[r²SCAN+U] V2Fe3O8 (space group Cmc2_1, #36): shear modulus = 63 GPa, elastic modulus = 167 GPa
[DFT (r2SCAN)] Lu2TiTa2Ru10Sn5 (space group I4/mmm): shear modulus = 114 GPa, elastic modulus = 289 GPa
[r²SCAN+U+rVV10] Cu2PdO3 (space group Cccm): ρ = 6.95 g/cc, decomposition energy ΔEd (compound minus competing phases) = 0 meV/atom
[DFT (r2SCAN)] Fe4Nb4TaGe4 (space group I4/m, #87), (301) surface: electron work function = 4.34 eV
[hybrid DFT (HSE06)] HgC4F6 (space group P-1, #2): theoretical min. direct gap = 5.24 eV
[r²SCAN+U] InFe3O6 (space group Ia-3, #206), (111) surface: ionization potential (IP) = 6.27 eV
[DFT (r2SCAN)] Ru2MgO5 (space group Cmcm, #63): maximum local magnetic moment = 1.04 Bohr magnetons, Js = 0.00 T, energy gain of the FM state over the most stable alternative spin configuration = -16 meV per magnetic atom
[r²SCAN+DMFT at 600 K with a fixed double counting, paramagnetic] Al3Ru2Mn (space group P-3m1, #164), double counting: fixed, bands: r2scan, kelvin: 600: gap in the paramagnetic DMFT spectral function = 0.0 eV, largest dynamically screened local magnetic moment along a single axis in the paramagnetic phase (DMFT) = 2.80 Bohr magnetons, maximum root-mean-square z component of the instantaneous local moment in DMFT = 3.10 Bohr magnetons
[r²SCAN+rVV10] Bi7CoAl4O18 (space group P1): atomic volume = 12.9 Å³ per atom
[DFT (r2SCAN)] Co2Nb2BaAs4 (space group Amm2, #38) (remark: the magnetic order is undecided): total magnetic moment per atom = 0.00 μB/atom
[r²SCAN+U] VMg2O3 (space group I4/mmm, #139): stabilisation energy of spiral magnetic order with respect to the lowest-energy collinear order = 0.0 meV per magnetic atom, fraction of the spin-twist energy cost canceled by competing exchange interactions = 55 %, angle away from parallel or antiparallel alignment for the spiral's nearest rotating spins = 0.00 °, twist rate of the spin spiral = 0 ° per nm
[DFT (r2SCAN)] Ni2Cr3C (space group P4_132, #213): total magnetic moment per atom = 0.00 μB/atom
[r²SCAN+rVV10] SbS2F6 (space group P-1): ρ = 3.70 g/cc, decomposition energy ΔEd (compound minus competing phases) = -4 meV/atom, E_coh = 3.47 eV atom⁻¹
[DFT (PBEsol)] Pd2Mg2H (space group Cmce, #64), (110) surface: surface energy = 1.16 J/m^2
[DFT (r2SCAN)] Ge3N4 (space group I-43d, #220): shear modulus = 112 GPa, elastic modulus = 284 GPa [experiment: Ge3N4 (Fd-3m): shear modulus 188 GPa (laser ultrasonics)]
[DFT (r2SCAN)] HfZn2GeO6 (space group P4_2/mcm, #132): ρ = 6.95 g/cc, decomposition energy ΔEd (compound minus competing phases) = 286 meV/atom, E_coh = 5.10 eV atom⁻¹